Simulation summary

| Compound | Space group | System | Method | Remark | Result | lab value |
|---|---|---|---|---|---|---|
| AuInO<sub>2</sub> | P6<sub>3</sub>/mmc, hexagonal | +2.4% uniaxial strain along [11-20] | DFT (PBEsol) | - | lattice parameter c 12.27 Å; ρ<sub>calc</sub> 9.627 g/cm^3; average nearest-neighbor distance 2.068 Å; minimum first-shell coordination distance d<sub>min</sub> of O 2.033 Å; longest O bond length in the first coordination shell 2.198 Å; average lateral strain -0.642 % | - |
| chalcopyrite ZnSiAs2 | I-42d | -1% biaxial strain in the (100) plane | DFT (PBEsol) | - | lattice parameter c 10.81 Å; ρ<sub>calc</sub> 4.787 g/cm^3; average nearest-neighbor distance 2.377 Å; minimum first-shell coordination distance d<sub>min</sub> of Si 2.359 Å; longest Si bond length in the first coordination shell 2.362 Å | unstrained ZnSiAs2 (chalcopyrite, I-42d): a = 5.612, c = 10.887 Å (single crystal, 300 K, X-ray Bond method), density = 4.7 g/cm³ |
| RbLaSn<sub>2</sub>O<sub>6</sub> | P4/mmm, tetragonal | +1.5% biaxial strain in the (100) plane | DFT (PBEsol) | - | lattice parameter c 8.310 Å; ρ<sub>calc</sub> 6.688 g/cm^3; average nearest-neighbor distance 2.208 Å; minimum first-shell coordination distance d<sub>min</sub> of Rb 2.887 Å; longest Rb bond length in the first coordination shell 3.155 Å; strain along the (100) plane normal -0.865 % | - |
| Ga<sub>6</sub>Al<sub>2</sub>TeSe<sub>7</sub> | P3m1, trigonal | -0.5% biaxial strain in the (10-10) plane | r2SCAN+D3(BJ) | - | lattice parameter c 32.32 Å; ρ<sub>calc</sub> 4.771 g/cm^3; average nearest-neighbor distance 2.459 Å; minimum first-shell coordination distance d<sub>min</sub> of Al 2.446 Å; longest Al bond length in the first coordination shell 2.479 Å; strain along the (10-10) plane normal 0.203 % | - |
| GaBNP | P-6m2 | - | PBE+D3(BJ) | doubtful | lattice parameter c 6.715 Å | - |
| Rb2PtCl4 | P4/mmm | +3% uniaxial strain along [110] | DFT (PBEsol) | - | lattice parameter c 4.361 Å; ρ<sub>calc</sub> 3.714 g/cm^3; average nearest-neighbor distance 2.599 Å; minimum first-shell coordination distance d<sub>min</sub> of Cl 2.306 Å; longest Cl bond length in the first coordination shell 2.306 Å | - |
| scandium tantalate | I-4m2, tetragonal | +3% uniaxial strain along [100] | r2SCAN meta-GGA | - | lattice parameter c 10.12 Å; ρ<sub>calc</sub> 5.986 g/cm^3; average nearest-neighbor distance 1.994 Å; minimum first-shell coordination distance d<sub>min</sub> of Ta 1.951 Å; longest Ta bond length in the first coordination shell 2.046 Å; average lateral strain -0.882 % | - |
| MgLa<sub>2</sub>WO<sub>6</sub> | R-3, rhombohedral | +1.2% biaxial strain in the (11-20) plane | r2SCAN meta-GGA | - | lattice parameter c 13.03 Å; ρ<sub>calc</sub> 7.656 g/cm^3; average nearest-neighbor distance 2.106 Å; minimum first-shell coordination distance d<sub>min</sub> of Mg 2.062 Å; longest Mg bond length in the first coordination shell 2.086 Å; strain along the (11-20) plane normal -1.019 % | - |
| Mg<sub>2</sub>TiSiO<sub>6</sub> | R3, rhombohedral | -0.8% biaxial strain in the (10-10) plane | r2SCAN meta-GGA | - | lattice parameter c 13.44 Å; ρ<sub>calc</sub> 3.918 g/cm^3; average nearest-neighbor distance 1.847 Å; minimum first-shell coordination distance d<sub>min</sub> of Mg 2.001 Å; longest Mg bond length in the first coordination shell 2.161 Å; strain along the (10-10) plane normal 0.524 % | - |
| lithium hexafluoroarsenate | R-3, rhombohedral | +1% biaxial strain in the (10-10) plane | DFT (PBE) | - | lattice parameter c 13.41 Å; ρ<sub>calc</sub> 3.122 g/cm^3; average nearest-neighbor distance 1.810 Å; minimum first-shell coordination distance d<sub>min</sub> of F 1.773 Å; longest F bond length in the first coordination shell 1.773 Å; strain along the (10-10) plane normal -0.341 % | unstrained LiAsF6 (R-3): a = 5.016, c = 13.028 Å (powder XRD) |
| AgCu<sub>2</sub>Au | P3m1, trigonal | -2.4% biaxial strain in the (10-10) plane | DFT (PBEsol) | - | lattice parameter c 8.517 Å; ρ<sub>calc</sub> 12.75 g/cm^3; average nearest-neighbor distance 2.540 Å; minimum first-shell coordination distance d<sub>min</sub> of Ag 2.638 Å; longest Ag bond length in the first coordination shell 2.894 Å | - |
| GaAl<sub>2</sub>Sb<sub>3</sub> | P3m1, trigonal | +1.6% biaxial strain in the (10-10) plane | DFT (PBEsol) | - | lattice parameter c 10.81 Å; ρ<sub>calc</sub> 4.555 g/cm^3; average nearest-neighbor distance 2.669 Å; minimum first-shell coordination distance d<sub>min</sub> of Sb 2.664 Å; longest Sb bond length in the first coordination shell 2.701 Å; strain along the (10-10) plane normal -1.040 % | - |
| NaBiO<sub>2</sub> | P4mm, tetragonal | - | DFT (PBE) | doubtful | lattice parameter c 3.933 Å | - |
| AgAlOSe | R3m, rhombohedral | - | DFT (PBE) | doubtful | lattice parameter c 30.56 Å | - |
| δ′-Ti2N | I41/amd | +1% biaxial strain in the (100) plane | DFT (PBEsol) | - | lattice parameter c 8.862 Å; ρ<sub>calc</sub> 4.849 g/cm^3; average nearest-neighbor distance 2.041 Å; minimum first-shell coordination distance d<sub>min</sub> of Ti 2.041 Å; longest Ti bond length in the first coordination shell 2.082 Å; strain along the (100) plane normal -0.489 % | unstrained Ti2N (P42/mnm): density = 4.91 g/cm³ (X-ray density); unstrained Ti2N (delta', ThSi2 type, I41/amd): a = 4.198, c = 8.591 Å (298 K, composition about 38 at.% N) |
| MnTe | P63/mmc | - | DFT (PBEsol) | doubtful | lattice parameter c 6.240 Å | a = 4.12, c = 6.69 Å (NiAs type) |
| In3GaAl2N6 | P3m1 | +0.5% biaxial strain in the (10-10) plane | r2SCAN meta-GGA | - | lattice parameter c 16.45 Å; ρ<sub>calc</sub> 5.783 g/cm^3; average nearest-neighbor distance 1.993 Å; minimum first-shell coordination distance d<sub>min</sub> of Al 1.881 Å; longest Al bond length in the first coordination shell 2.005 Å; strain along the (10-10) plane normal -0.389 % | - |
| CuMnSb | I-4m2, tetragonal | -1.5% uniaxial strain along [100] | DFT (PBEsol) | - | lattice parameter c 5.990 Å; ρ<sub>calc</sub> 7.502 g/cm^3; average nearest-neighbor distance 2.579 Å; minimum first-shell coordination distance d<sub>min</sub> of Cu 2.579 Å; longest Cu bond length in the first coordination shell 2.591 Å; average lateral strain 0.497 % | - |
| gamma-Nb4N3 | I4/mmm | +2% biaxial strain in the (100) plane | DFT (PBEsol) | - | lattice parameter c 8.757 Å; ρ<sub>calc</sub> 8.137 g/cm^3; average nearest-neighbor distance 2.169 Å; minimum first-shell coordination distance d<sub>min</sub> of Nb 2.166 Å; longest Nb bond length in the first coordination shell 2.225 Å; strain along the (100) plane normal -0.693 % | unstrained Nb4N3 (γ, I4/mmm): a = 4.386, c = 8.683 Å; unstrained NbN0.75 (alloy, tetragonal, I4/mmm): density = 8.32 g/cm³ (300 K, 42.9 at.% N) |
| L10 PdZn | P4/mmm, tetragonal | -1% uniaxial strain along [100] | DFT (PBEsol) | - | lattice parameter c 3.369 Å; ρ<sub>calc</sub> 10.41 g/cm^3; average nearest-neighbor distance 2.627 Å; minimum first-shell coordination distance d<sub>min</sub> of Pd 2.627 Å; longest Pd bond length in the first coordination shell 2.865 Å; average lateral strain 0.359 % | unstrained PdZn (P4/mmm): a = 2.899, c = 3.346 Å (diffraction) |
| Fe2CoNi | P4/mmm | -1% biaxial strain in the (001) plane | DFT (PBE) | doubtful | lattice parameter c 5.610 Å; strain along the (001) plane normal 1.563 % | - |
| Mg2InAl3O8 | R-3m | -3% biaxial strain in the (10-10) plane | DFT (PBEsol) | - | lattice parameter c 14.40 Å; ρ<sub>calc</sub> 4.433 g/cm^3; average nearest-neighbor distance 1.920 Å; minimum first-shell coordination distance d<sub>min</sub> of O 1.884 Å; longest O bond length in the first coordination shell 2.112 Å; strain along the (10-10) plane normal 2.444 % | - |
| ScVAlC | P-6m2 | -2% uniaxial strain along [11-20] | DFT (PBEsol) | - | lattice parameter c 14.01 Å; ρ<sub>calc</sub> 4.075 g/cm^3; average nearest-neighbor distance 2.269 Å; minimum first-shell coordination distance d<sub>min</sub> of V 2.010 Å; longest V bond length in the first coordination shell 2.036 Å; average lateral strain 0.440 % | - |
| Ru<sub>2</sub>Co<sub>3</sub>Cu<sub>5</sub> | P-6m2, hexagonal | +1% biaxial strain in the (10-10) plane | DFT (PBE) | - | lattice parameter c 20.91 Å; ρ<sub>calc</sub> 9.402 g/cm^3; average nearest-neighbor distance 2.565 Å; minimum first-shell coordination distance d<sub>min</sub> of Cu 2.576 Å; longest Cu bond length in the first coordination shell 2.631 Å; strain along the (10-10) plane normal -0.818 % | - |
| Ba<sub>2</sub>SnPbO<sub>6</sub> | P4/mmm, tetragonal | -2% biaxial strain in the (100) plane | DFT (PBEsol) | - | lattice parameter c 8.242 Å; ρ<sub>calc</sub> 8.020 g/cm^3; average nearest-neighbor distance 2.219 Å; minimum first-shell coordination distance d<sub>min</sub> of Ba 2.884 Å; longest Ba bond length in the first coordination shell 2.988 Å; strain along the (100) plane normal 1.184 % | - |
| HfTaC<sub>2</sub> | R-3m, rhombohedral | - | DFT (PBEsol) | doubtful | lattice parameter c 15.72 Å | - |
| NbMo<sub>2</sub>N<sub>3</sub> | P-6m2, hexagonal | +0.5% biaxial strain in the (10-10) plane | r2SCAN meta-GGA | - | lattice parameter c 17.27 Å; ρ<sub>calc</sub> 8.756 g/cm^3; average nearest-neighbor distance 2.193 Å; minimum first-shell coordination distance d<sub>min</sub> of Nb 2.220 Å; longest Nb bond length in the first coordination shell 2.228 Å; strain along the (10-10) plane normal -0.428 % | - |
| RuRh | R-3m, rhombohedral | -0.75% biaxial strain in the (11-20) plane | r2SCAN meta-GGA | - | lattice parameter c 13.12 Å; ρ<sub>calc</sub> 12.53 g/cm^3; average nearest-neighbor distance 2.663 Å; minimum first-shell coordination distance d<sub>min</sub> of Ru 2.663 Å; longest Ru bond length in the first coordination shell 2.687 Å; strain along the (11-20) plane normal 0.432 % | - |
| rubidium hexafluoroantimonate | R-3, rhombohedral | +1.2% biaxial strain in the (10-10) plane | DFT (PBEsol) | - | lattice parameter c 7.834 Å; ρ<sub>calc</sub> 3.969 g/cm^3; average nearest-neighbor distance 2.038 Å; minimum first-shell coordination distance d<sub>min</sub> of Sb 1.909 Å; longest Sb bond length in the first coordination shell 1.910 Å; strain along the (10-10) plane normal -0.534 % | unstrained RbSbF6 (R-3): c = 7.861 Å (single crystal, single-crystal X-ray diffraction) |
| Zr<sub>2</sub>S<sub>2</sub>SeTe | P3m1, trigonal | - | PBE+D3(BJ) | doubtful | lattice parameter c 12.65 Å | - |
| CaCdC<sub>2</sub>O<sub>6</sub> | R-3, rhombohedral | +1.5% biaxial strain in the (10-10) plane | DFT (PBEsol) | - | lattice parameter c 16.74 Å; ρ<sub>calc</sub> 3.766 g/cm^3; average nearest-neighbor distance 1.501 Å; minimum first-shell coordination distance d<sub>min</sub> of Ca 2.349 Å; longest Ca bond length in the first coordination shell 2.367 Å; strain along the (10-10) plane normal -1.443 % | - |
| CsSnClIBr | P4/mmm | -1.2% uniaxial strain along [100] | r2SCAN meta-GGA | - | lattice parameter c 22.17 Å; ρ<sub>calc</sub> 4.026 g/cm^3; average nearest-neighbor distance 3.119 Å; minimum first-shell coordination distance d<sub>min</sub> of Sn 2.726 Å; longest Sn bond length in the first coordination shell 3.052 Å; average lateral strain 0.149 % | - |